When B8 beryllium telluride is calculated with r²SCAN+SOC, the calculated VBM–CBM gap is 0.00 eV. Experimentally, BeTe (zincblende, F-43m) has a band gap of 2.7 eV.
We ran SG4 on Cu3In2 (P-3m1) (constrained to the Ni3In2 lattice) and found that its electronic DOS in a window of about ±0.2 eV centered on the Fermi energy is 0.230 states/eV per atom.
When Sc2FeAg (P4/mmm) is calculated with DFT (PBEsol), the lattice constant a is 3.100 Å, the c lattice constant is 7.024 Å, the crystal density is 6.239 g/cm3 and the average nearest-neighbor distance ⟨d_NN⟩ is 2.733 Å.
When Na5H4F (R-3m) is calculated with DFT-LDA, the calculated lowest direct bandgap is 3.991 eV.